DFT results

Compound & Space group & Case & Functional & Result & experimental value \\
\hline
LiAg$_{3}$TiSe$_{4}$ & P$\bar{4}$3m, #215 & - & DFT-r2SCAN & formation energy per atom -0.7 eV per atom & - \\
NaLiSe & R$\bar{3}$m, #166 & - & DFT-r2SCAN & volume per atom 21 Å³ per atom & - \\
rocksalt InAs & - & (001) biaxial strain, ε = +2% & PET-OMat-S (machine-learned potential) & lowest optical-branch frequency at the BZ center (negative for an imaginary mode) 56.92 cm⁻¹ & - \\
AlN & - & - & PBEsol+D3(BJ) & volume per atom 10 Å³ per atom & volume 10.43 Å³/atom (diffraction) \\